compound  space group  case  functional  result  lab value
HgBeTe2  I-42d  (001) surface  r²SCAN  E_surf 0.36 J/m^2  -
monoclinic NiPd₂Sn₄  C2/m  -  r²SCAN  density ρ 8.98 g cm⁻³; decomposition energy (negative if stable) 16 meV/atom; cohesive energy Ec 4.03 eV per atom; N(EF) 0.33 per eV per atom  -
triclinic BaY₃F₁₁  P1̄  -  HSE06, on the structure from r2SCAN, of the electrons alone, at long wavelengths  Δn (HSE06) 0.022; index of refraction calculated with HSE06 1.550  -
hexagonal Th₆IrSn₂  P6̄2m  -  r²SCAN  E_form -0.58 eV per atom  -
Nd6Zn5  Immm  -  r²SCAN  energy width of the hyperbolic regime 0.00 eV; C* value in CIELAB colour space 3; lightness L* 80; a* (CIE 1976 L*a*b*) -1; CIE 1976 colour parameter b* 3; lowest principal plasma energy 2.72 eV  -
δ′-Ti2N  I41/amd  -  r²SCAN  E_form -1.45 eV per atom  Ti2N (P42/mnm): formation enthalpy -397.4 kJ/mol (handbook value quoted as experimental)
monoclinic yttrium oxyorthogermanate  C2/c  -  Boltzmann equation in the hybrid HSE06  κC/(κP + κC) at 300 K (phonon BTE, HSE06) 17.32 %; max-to-min anisotropy ratio of the phonon thermal conductivity at 300 K from HSE06 BTE calculations 1.28; smallest principal value of the lattice thermal conductivity tensor at 300 K (HSE06) 2.70 W/mK; average phonon broadening relative to mode frequency at 300 K from the BTE with the HSE06 hybrid functional 2.23 %; average lattice thermal conductivity at 300 K from the Boltzmann transport equation (HSE06) 3.15 W/mK  -
Bi4Te3S3  R3m  -  strained cells' levels (r2SCAN, without spin-orbit coupling)  DP constant for holes 3.4 eV  -